- Ir [P63/mmc], (0001) surface, 11.1 Å film: HSE06 (remark: doubtful: it includes the strain energy of another functional's geometry) surface energy 2.8 J/m2
- FeO6Pd2, neutral Pd antisite on the Fe site in a sheet, calculated in a cell of 36 atoms: r²SCAN (remark: doubtful: the cells may differ in a second way, such as a distortion that only some of them made, so their differences needn't come from the stated change) ionization energy 7.4 eV
- Nb2PtTe6 [C2/m], atomically thin sheet, 2 monolayers: r2SCAN+rVV10 calculated band gap 0.0 eV
- SrRuIr2Ga4 [R-3m], Ba substituting for Sr, 1 in 4: BEEF-vdW density of states within about 0.4 eV of the Fermi level 0.433 states/eV per atom
- W3MoS6Te2 [P-6m2], neutral Mo-on-W antisite (next to 6 Te), 36-atom cell, from the pure elements: HSE06 (remark: doubtful: it includes the strain energy of another functional's geometry) defect formation energy -0.7 eV
- Hf2Sn [I4/mmm], (001) surface, 9.6 Å film: r²SCAN density of states within about 0.2 eV of the Fermi level 1.436 states/eV per atom
- Ge2HgTe8Zn3 [C2]: Hartree-Fock (remark: doubtful: it includes the strain energy of another functional's geometry) energy of mixing from Hg2GeTe4 and Zn2GeTe4 in the I-4 structure -3.085 meV/atom
- Ta2WMn [P4/mmm], (110) surface, 8.8 Å film: r²SCAN (remark: doubtful: a missing or small moment may come from starting with too little spin, or none) surface energy 3.1 J/m2
- Co2Fe6Mn [R-3]: PBEsol+DMFT largest lasting moment of a d shell in the paramagnet 2.373 μB, largest instantaneous moment of a d shell 2.923 μB
- HfZr2PtAu2Al3 [Amm2]: SevenNet-0 (machine-learned potential) energy of formation -0.8 eV/atom
- AuBaGe2In [I4mm], neutral Au vacancy defect, calculated in a cell of 25 atoms: HSE06 density of states within about 0.4 eV of the Fermi level 0.339 states/eV per atom
- Hf2S3 [R-3], (11-20) surface, 12.1 Å film: HSE06 calculated band gap 0.0 eV
- MgIn2Se4 [Fd-3m], Sb substituting for Se, 12.5% Sb: PBEsol lattice constant a 11.40 Å, mean distance from the doped site to its 4 nearest neighbours 2.844 Å, change in volume per atom 2.899 %
- Ir4NiRh5 [P4/mmm]: MACE-MPA-0 (machine-learned potential) shear modulus (Hill average) 168.6 GPa, Young's modulus (Hill average) 432.8 GPa, elastic constant C11 591.1 GPa, elastic constant C12 184.0 GPa, elastic constant C13 246.3 GPa, elastic constant C33 471.1 GPa
- B2 AlOs: SevenNet-l3i5 (machine-learned potential) energy of formation -0.4 eV/atom; vs experiment: formation enthalpy -77 kJ/mol (powder, direct synthesis calorimetry)
- Hf5Ru3 [P4/mmm], Ir dopant on a Ru site (site 1 of 2), 1 of 12 replaced: PBEsol density of states within about 0.4 eV of the Fermi level 0.694 states/eV per atom